DFT results

Within HSE06, monoclinic Ga<sub>2</sub>Ti<sub>2</sub>O<sub>7</sub> (P2<sub>1</sub>/c) is found to have a computed least direct gap of 5.07 eV and a computed band gap with spin-orbit coupling of 5.03 eV.
Within r2SCAN+rVV10, NaCl-type CaTe is found to have a density of 4.35 g/cm³ and a cohesive energy of 4.29 eV/atom. Measurements on CaTe (Fm-3m) find a density of 4.33 g/cm³ (B1) and a cohesive energy of 662 kJ/mol (heats of formation).
Within r2SCAN, monoclinic Yb<sub>4</sub>ZrN<sub>4</sub> (P2/m) is found to have a formation energy of -1.5 eV per atom.
tetragonal KAgIn<sub>2</sub>S<sub>4</sub> (I-4) was studied in r2SCAN+rVV10, where its magnetic moment equals 0.0 μB per atom.
monoclinic CaO<sub>2</sub> (C2/c) was studied in HSE06, where its computed least direct gap equals 5.90 eV, its density equals 3.13 g/cm³ and its energy above competing phases equals 15 meV/atom. Measurements on CaO2 (I4/mmm) find a density of 3.23 g/cm³.
The (210) face of orthorhombic ZrIrSi (Pnma) was studied in PBEsol, where its work function equals 4.4 eV.
tetragonal Pt<sub>3</sub>Sn (I4/mmm) was studied in r2SCAN, where its density equals 17.84 g/cm³, its energy above competing phases equals 105 meV/atom, its cohesive energy equals 5.36 eV/atom and its states at Fermi level equals 0.37 per eV per atom.
trigonal BaAl<sub>2</sub>O<sub>4</sub> (P-31m) was studied in r2SCAN, where its volume equals 14 Å³ per atom. Experiment gives BaAl2O4 (P6322) a volume of 14.88 Å³/atom (diffraction).
Within r2SCAN, rhombohedral Y<sub>2</sub>Co<sub>7</sub> (R-3m) is found to have a magnetic moment of 1.1 μB per atom. In the lab, Y2Co7 (phase not stated) shows a saturation moment per atom of 0.822 μB.
orthorhombic Sc<sub>3</sub>Zr<sub>6</sub>Ga<sub>2</sub>Ge<sub>6</sub>Te (Pmmn) was studied in r2SCAN, where its volume equals 20 Å³ per atom.
Within r2SCAN, triclinic Li<sub>4</sub>BeO<sub>3</sub> (P-1) is found to have a magnetic moment of 0.0 μB per atom.
NiPt2Si3 (Pnma) was studied in r2SCAN, where its magnetic moment equals 0.0 μB per atom.
Within r2SCAN, cubic La<sub>4</sub>Si<sub>3</sub>O<sub>12</sub> (I-43d) is found to have a magnetic moment of 0.0 μB per atom.
The (111) face of orthorhombic BaRh<sub>2</sub>B<sub>2</sub> (Fddd) (slab: large) was studied in RPBE, where its adsorption energy of H by RPBE equals -0.56 eV, its adsorption energy of N by RPBE equals -1.21 eV and its adsorption energy of H less that of N by RPBE equals 0.65 eV.
Within HSE06, tetragonal ordered In<sub>0.5</sub>Ga<sub>0.5</sub>As (P-42c) is found to have a computed band gap of 0.7 eV. In experiments on In0.5Ga0.5As (alloy), the band gap is 0.8 eV (polycrystal, 100 K, direct, n = 5e16 to 2.5e18 cm-3, photoconductivity).
Within r2SCAN, olivine-type NaLuSiO<sub>4</sub> is found to have a formation energy of -3.2 eV per atom.
orthorhombic UCo<sub>2</sub>AsN (Cmcm) was studied in r2SCAN, where its magnetic moment equals 0.0 μB per atom.
Within r2SCANh, tetragonal Be<sub>2</sub>BPN<sub>4</sub> (I-4) is found to have a magnetic moment of 0.0 μB per atom.
Within r2SCAN, tetragonal Sr<sub>2</sub>Ho<sub>3</sub>Ir<sub>4</sub>Si<sub>10</sub> (P4/mbm) (remark: 4f moments left out) is found to have a magnetic moment of 0.0 μB per atom.
Within r2SCAN, Rh2Ir2Si3As (P21/c) is found to have a shear modulus of 97 GPa and a Young's modulus of 251 GPa.
Within r2SCAN, tetragonal Ti<sub>2</sub>VCN<sub>2</sub> (I4/mmm) is found to have a largest atomic moment of 0.67 μB, a magnetisation of 0.00 T, a size of the spin polarisation at Fermi level of 0.00 % and a lead of parallel spins over the best other order of -26 meV per magnetic atom.
orthorhombic AlGe<sub>2</sub>AsO<sub>8</sub> (Cmmm) was studied in r2SCAN+rVV10, where its density equals 5.72 g/cm³ and its cohesive energy equals 5.21 eV/atom.
Within r2SCAN+U+rVV10, monoclinic NiTc<sub>2</sub>O<sub>8</sub> (C2/m) is found to have a volume of 14 Å³ per atom.
Within r2SCAN, GeS2 (P-3m1) is found to have a formation energy of -0.3 eV per atom. In experiments on GeS2 (phase not stated), the formation enthalpy is -125.4 kJ/mol (298 K).
Within r2SCAN, a dilute Cu solute in ScTi5N6 (C2/m) is found to have a heat of solution of Cu of 1.61 eV, a heat of solution of Cu at saturation of 1.61 eV, a change of volume by one atom of Cu of -2.4 Å³ and an excess of the heat at saturation over that from the element of 0.00 eV.
Within G₀W₀@r2SCAN, LaTaO4 (C2/c) (start: r²SCAN) is found to have a least direct gap by G0W0 from r2SCAN of 6.36 eV and an excess of the least direct gap over the band gap by G0W0 from r2SCAN of 0.16 eV.
The (100) face of cubic Au<sub>3</sub>TaSe<sub>4</sub> (P-43m) was studied in r2SCAN+rVV10 (remark: may be polar), where its surface energy equals 0.5 J/m².
monoclinic NaNbSiO<sub>5</sub> (P2<sub>1</sub>/c) was studied in r2SCAN, where its bulk modulus equals 91 GPa.
Within r2SCAN, tetragonal AgCu<sub>2</sub>Se<sub>2</sub> (P-42<sub>1</sub>m) is found to have a volume of 19 Å³ per atom.
trigonal Li<sub>13</sub>GaNb<sub>14</sub>O<sub>28</sub> (P-3) was studied in r2SCAN, where its magnetic moment equals 0.0 μB per atom.
Within r2SCAN+U, monoclinic Sr<sub>8</sub>Mn<sub>7</sub>TaSe<sub>8</sub>O<sub>48</sub> (C2) is found to have a computed band gap with spin-orbit coupling of 0.85 eV.
Within r2SCAN, rhombohedral Na<sub>3</sub>LiSi<sub>3</sub>B<sub>9</sub> (R-3m) is found to have a volume of 13 Å³ per atom.